Simulation summary

crystal  symmetry  system  functional  remark  calculated band gap [eV]  lab value
alpha-GeSe  Pnma  +1% uniaxial strain along [010], other dimensions held  HSE06  -  1.54  unstrained GeSe (Pnma): band gap = 1.08 eV (powder, optical reflectance)
Ta$_2$TiN$_3$  P6$_3$/mmc  -  PBEsol+DMFT  -  0.00  -
Ta2GaC  R-3m  -  HSE03+SOC  -  0.00  -
Mg$_2$HfO$_4$  Fd-3m  -  HSE06  -  6.08  -
Y$_2$Sc$_2$AlN$_5$  R3m  -2% uniaxial deformation along [1-100]  GW (G0W0 from r²SCAN)  -  0.82  -
CaNiCu  Imma  -  HSE06  -  0.00  -
LaLuSe$_3$  Pnma  -  HSEsol  -  2.59  -
Ba$_3$CuN$_2$O  P4/mmm  -  HSE06  doubtful: a missing or small moment may come from starting with too little spin, or none  0.00  -